DFT-PBEsol gives Rb2KCu3Bi2 (space group R-3m) a hole eff. mass (directional harmonic avg.) of 0.654 mₑ.

hybrid DFT (HSE06) gives trigonal MoSn3S7Te (space group P3m1) (remark: doubtful: it includes the strain energy of another functional's geometry) a ΔEf of -0.28 eV/atom.

hybrid DFT (HSE06) predicts that LaCrRh6 (space group P4/mmm) has a bulk elastic modulus of 193 GPa.

MACE-MPA-0 (machine-learned potential) gives CoF3 (space group Pm-3m) a volume per atom of 14.5 Å³ per atom. Experimentally, CoF3 (R-3c) has a volume of 12.09 Å³/atom (diffraction).

r2SCAN+D3(BJ) gives monoclinic As2SO2 (space group C2) a volume per atom of 19.1 Å³ per atom.

SevenNet-0 (machine-learned potential) predicts that ScZr5 (space group Cm) (at 1 GPa) has a volume per atom of 23.3 Å³ per atom.

MS-B86bl predicts that K2MgPbI6 (space group Fm-3m) (remark: doubtful) has a hole eff. mass (directional harmonic avg.) of 0.977 mₑ.

rev-vdW-DF2 gives Zr2MoSn2Se10 (space group P3m1) a ΔEf of -0.72 eV/atom.

DFT-PBEsol predicts that hexagonal La3CuSiS7 (space group P63) has a ρ of 4.674 g/cm³, an average distance from each atom to its closest neighbor of 2.341 angstrom, an a of 10.22 angstrom, a lattice constant c of 5.760 angstrom and a Si-site bond length averaged over the 4 nearest neighbours of 2.131 angstrom. When it is measured, a = 10.323, c = 5.799 Å (single crystal, 100 K, single-crystal X-ray diffraction).

hybrid DFT (HSE06) gives tetragonal CaIn2Se4 (space group P-42m) a computed Eg of 2.07 eV.

DFT (r2SCAN) gives Pd5CuCd4 (space group P4/mmm) (remark: doubtful) an electronic DOS in a window of about ±0.2 eV centered on the Fermi energy of 0.268 states/eV per atom.

LAK predicts that cubic TaRuPt4 (space group F-43m) has a spin polarization around the Fermi energy of -34.91 % and a highest spin magnetic moment among all atomic sites of 1.982 μ_B.

MACE-MPA-0 (machine-learned potential) predicts that tetragonal K2NiCl5 (space group I4mm) (fixed Rb2NiCl5 cell) has an elastic constant C44 of 6.28 GPa, a νH of 0.230, a vL (polycrystal) of 2.913 km/s, a polycrystalline shear wave velocity of 1.725 km/s and a Debye temperature derived from elastic moduli of 182.0 K.

DFT-PBEsol predicts that tetragonal TiNiCo2 (space group P4/mmm) has an elastic constant C12 of 173.5 GPa, an elastic constant C13 of 172.7 GPa, an elastic constant C33 of 289.1 GPa, an elastic constant C44 of 152.4 GPa, a highest spin magnetic moment among all atomic sites of 0.874 μ_B and a νH of 0.287.

hybrid DFT (HSE06) predicts that Zn5HgSe3Te3 (space group P3m1) (at 1.5 GPa) has a computed Eg of 1.29 eV.

DFT (r2SCAN) gives orthorhombic AlB4P4Sb (space group Imm2) a ρ of 3.624 g/cm³, an average distance from each atom to its closest neighbor of 2.066 angstrom, an a of 3.410 angstrom, a lattice parameter b of 3.415 angstrom, a lattice constant c of 24.86 angstrom and an Al-site bond length averaged over the 4 nearest neighbours of 2.299 angstrom.